Simulation summary

PBE gives cubic RbF (Fm-3m) (on the lattice of CsF) a calculated direct band gap of 4.757 eV. In experiments on unstrained RbF (cubic NaCl, Fm-3m), the band gap is 10.0 eV. revPBE gives trigonal Tl9Sb2AsS9 (P3m1) (+3% biaxial strain in the (11-20) plane, other dimensions held) a calculated direct band gap of 1.703 eV. r2SCAN0 predicts that InGaN2 (Cm) has a calculated direct band gap of 2.483 eV. In experiments on In0.5Ga0.5N (alloy, wurtzite, P63mc), the band gap is 1.75 eV (film, 295 K, optical absorption). PBE0 predicts that tetragonal Sr3Ti2SnO9 (P4/mmm) has a calculated direct band gap of 4.443 eV. HSE06 gives a sheet of WMoSe4 a calculated direct band gap of 2.089 eV. GLLB-SC predicts that GaAl2N3 (P3m1) has a calculated direct band gap of 4.580 eV. In the lab, GaAl2N3 (alloy, P63mc) shows a band gap of 4.87 eV (film, optical transmittance and reflectance). PBE predicts that cubic NaTaO3 (Pm-3m) has a calculated direct band gap of 3.004 eV. Experimentally, NaTaO3 (orthorhombic, Pnma) has a band gap of 4.1 eV (direct). GLLB-SC predicts that Ga7AlN8 (P3m1) (-2% biaxial strain in the (0001) plane) has a calculated direct band gap of 3.546 eV.